Computed values

Calculations on Cu₂O₅S in No. 12 with DFT (PBE) yield a volume per atom of 12.6 A^3/atom. As measured, it has a volume of 11.94 Å³/atom (diffraction).

Calculations on β-Mg₂Si with optB88-vdW yield a volume per atom of 21.3 A^3/atom. In experiments on it, the volume is 21.34 Å³/atom (diffraction).

Calculations on monoclinic Bi₂O₃ with rev-vdW-DF2 yield a volume per atom of 16.6 A^3/atom. In experiments on it, the volume is 16.47 Å³/atom (diffraction).

With DFT (PBEsol), we obtain for hcp Hf in P63/mmc a volume per atom of 21.6 A^3/atom. When Hf (P63/mmc) is measured, the volume is 22.38 Å³/atom (diffraction).